orthorhombic GaAlSiO$_5$ (space group Cmc2$_1$) was studied in PBEsol, where its energy of formation equals -2.56 eV/atom. Within PET-OMat-S (machine-learned potential), a V$_\text{N}^{×}$ center (site 1 of 5) in monoclinic Ga$_5$InN$_5$As (space group Cm) (36-atom host supercell, chemical potentials taken from the elemental phases) is found to have a defect formation energy of 1.45 eV. The (001) surface of Ag2ClF2 (space group Fddd) (9.5 Å film) was studied in HSE06, where its density of states within about 0.2 eV of the Fermi level equals 0.479 states/eV per atom. A Bi-on-Al substitution in beta1-Cu3Al (space group #225) (Bi doping level: 6.25%) was studied in PBEsol (remark: doubtful), where its density of states within about 0.4 eV of the Fermi level equals 0.244 states/eV per atom. The (001) surface plane of tetragonal LaCaSe$_2$ (space group I4$_1$/amd) (17.8 Å thick) was studied in v2-sregTM (remark: doubtful), where its work function equals 2.35 eV. Bi substituting for Sb in Zr5Al2Sb (space group Fmmm) (1 in 4) was studied in LAK (remark: doubtful: it includes the strain energy of another functional's geometry), where its substitution energy equals 1.12 eV. Within SevenNet-l3i5 (machine-learned potential), the (10$\bar{1}$0) surface plane of hexagonal dihafnium silicide (space group P$\bar{6}$2m) (12.5 Å thick) is found to have a surface energy of 1.65 J/m2. Within HSE06+D3(BJ), a freestanding sheet of monoclinic Hf$_5$S$_7$Se$_3$ (space group Cm) (2-layer slab) is found to have a calculated smallest direct gap of 1.753 eV and a hole mass (harmonic mean over directions) of 0.251 m_e. Within LDA, a Be$_\text{Ga}$ center in gallium mononitride (1 of 18 replaced) is found to have a calculated widest gap near the Fermi level of 2.244 eV and a calculated gap between filled and empty levels of 0.000 eV. As measured, undoped GaN (P63mc) has a band gap of 3.4 eV (bulk). The (001) surface plane of rock-salt scandium monoarsenide (10.8 Å thick) was studied in HSE06, where its calculated band gap equals 0.00 eV. Experiment gives bulk ScAs (Fm-3m) a band gap of 0 eV (metallic, no gap). An Au$_\text{Si}$ center in tetragonal yttrium disilicide (1 of 20 replaced) was studied in rev-vdW-DF2, where its density of states within about 0.4 eV of the Fermi level equals 0.408 states/eV per atom. Within r2SCAN, a thin film exposing the (110) face of ZnAgAu$_2$ (with a thickness of about 10 Å) is found to have a calculated band gap of 0.00 eV.